Calculations on ScFeAs$_{2}$ (P3m1, trigonal) with r²SCAN yield an E$_{f}$ of -0.54 eV/atom.

Calculations on In$_{2}$NbO$_{5}$ (Pnma, orthorhombic) with r²SCAN yield an E$_{f}$ of -2.13 eV/atom.

Calculations on AgGaTeS (Cc) with r2SCAN+rVV10 yield an E$_{f}$ of -0.43 eV/atom.

When Y2O3 (Ia-3) is measured, the formation enthalpy is -1906.7 kJ/mol. Calculations on Y2O3 (R-3c) (no spin) with r²SCAN yield an E$_{f}$ of -3.82 eV/atom.

As measured, ScSb (Fm-3m) has a formation enthalpy of -224 kJ/mol, or -1.161 eV/atom (298 K, direct synthesis calorimetry). With GGA-PBEsol, we obtain for B1 ScSb an E$_{f}$ of -0.99 eV/atom.

With r²SCAN, we obtain for GaNbWO$_{6}$ (Cmmm, orthorhombic) an E$_{f}$ of -2.36 eV/atom.

With r²SCAN, we obtain for Sr$_{2}$Mg$_{10}$Cd$_{2}$Sn$_{7}$ (I4mm, tetragonal) an E$_{f}$ of -0.33 eV/atom.

With GGA-PBEsol, we obtain for MnV11N6H2 (P1) an E$_{f}$ of -0.97 eV/atom.

With r2SCAN+U, we obtain for CuCrO4 (C2/c) an E$_{f}$ of -1.36 eV/atom.

Calculations on AgAt (Fm$\bar{3}$m, cubic) with r2SCAN+rVV10 yield an E$_{f}$ of -0.12 eV/atom.

With r²SCAN, we obtain for SrCoSc$_{2}$S$_{6}$ (Cm, monoclinic) an E$_{f}$ of -1.69 eV/atom.

With HSEsol, we obtain for CsLi$_{3}$TiS$_{4}$ (P$\bar{1}$, triclinic) an E$_{f}$ of -1.50 eV/atom.

Calculations on NbVS$_{6}$ (Pm, monoclinic) with r2SCAN+rVV10 yield an E$_{f}$ of -0.87 eV/atom.

Calculations on WNi (P4/mmm, tetragonal) with r²SCAN yield an E$_{f}$ of 0.12 eV/atom.

With r²SCAN, we obtain for WMnCo$_{2}$ (P2$_{1}$/m, monoclinic) an E$_{f}$ of 0.14 eV/atom.

Calculations on YReN$_{3}$ (Pnma, orthorhombic) with r²SCAN yield an E$_{f}$ of -0.89 eV/atom.

Calculations on HfZn$_{3}$ (P6$_{3}$/mmc, hexagonal) with r²SCAN yield an E$_{f}$ of -0.23 eV/atom.

Calculations on InMoO (P-3) with r²SCAN yield an E$_{f}$ of -0.99 eV/atom.

With r²SCAN, we obtain for Ag3HSe2O8 (P-1) an E$_{f}$ of -0.57 eV/atom.

Calculations on LaCoInO$_{5}$ (R3, rhombohedral) with r2SCAN+U yield an E$_{f}$ of -2.12 eV/atom.

With r²SCAN, we obtain for Al$_{2}$RhO$_{5}$ (C2/c, monoclinic) an E$_{f}$ of -2.37 eV/atom.

With r²SCAN, we obtain for Ca$_{2}$FeO$_{4}$ (Cmce, orthorhombic) an E$_{f}$ of -2.55 eV/atom.

With r2SCAN+U+rVV10, we obtain for Hg$_{2}$MnF$_{6}$ (P$\bar{1}$, triclinic) an E$_{f}$ of -2.06 eV/atom.

Calculations on NdFeTe$_{3}$ (P4/nmm, tetragonal) with HSE06+D3 yield an E$_{f}$ of -1.02 eV/atom.

With r2SCAN+U+rVV10, we obtain for FeZrF7 (P-1) an E$_{f}$ of -3.41 eV/atom.

Calculations on Hf$_{2}$TiO$_{5}$ (P$\bar{1}$, triclinic) with r2SCAN+U yield an E$_{f}$ of -3.47 eV/atom.

Calculations on K7Co7O16 (P-4) with r2SCAN+U yield an E$_{f}$ of -1.26 eV/atom.

With r2SCAN+rVV10, we obtain for CaMg$_{2}$Se$_{3}$ (I4/mmm, tetragonal) an E$_{f}$ of -1.72 eV/atom.

Calculations on Ti$_{8}$Co$_{2}$CuC$_{8}$ (Cmme, orthorhombic) with r²SCAN yield an E$_{f}$ of -0.76 eV/atom.

With r²SCAN, we obtain for BaV$_{3}$NS$_{4}$ (Cm, monoclinic) an E$_{f}$ of -1.35 eV/atom.

With r2SCAN+U, we obtain for NaCuNi$_{3}$O$_{8}$ (R$\bar{3}$m, rhombohedral) an E$_{f}$ of -0.90 eV/atom.

With r²SCAN, we obtain for Al$_{6}$O$_{8}$(O$_{2}$) (C2/m, monoclinic) an E$_{f}$ of -3.03 eV/atom.